Cs2GeH6 (No. 225) was studied in r²SCAN, where its cell volume per atom equals 17.7 Å3/atom.
Experimentally, unstrained Nb (Im-3m) has a volume of 18.07 Å³/atom (diffraction). Within EAM (force field), body-centered cubic Nb (+0.75% equibiaxial strain in (001)) is found to have a cell volume per atom of 18.2 Å3/atom.